Simulation summary

Crystal, Space group, System, Functional, Volume [Å³/atom], observed
monoclinic NaHHf2O5, No. 8, -, PBE+D3(BJ), 12.7, -
rhombohedral Hf5B4N, No. 166, -, DFT-PBEsol, 13.2, -
rhombohedral ZnSiPAs, No. 160, -, PET-MAD-S 1.6 (machine-learned potential), 20.4, -
monoclinic Ni3Cd3Te4, No. 6, -, PET-OMat-S (machine-learned potential), 23.9, -
hexagonal La2O3, No. 164, -, DFT-PBE, 16.6, La2O3 (Ia-3): volume 18.62 Å³/atom (diffraction)
trigonal ordered Ge0.625Si0.375, No. 156, under biaxial strain of +3% in the (0001) plane, AM05, 23.0, -
rock-salt LaTe, Fm-3m, -, SCAN, 34.0, volume 33.22 Å³/atom (diffraction)
orthorhombic CoGe2, No. 64, -, DFT-r2SCAN, 14.1, -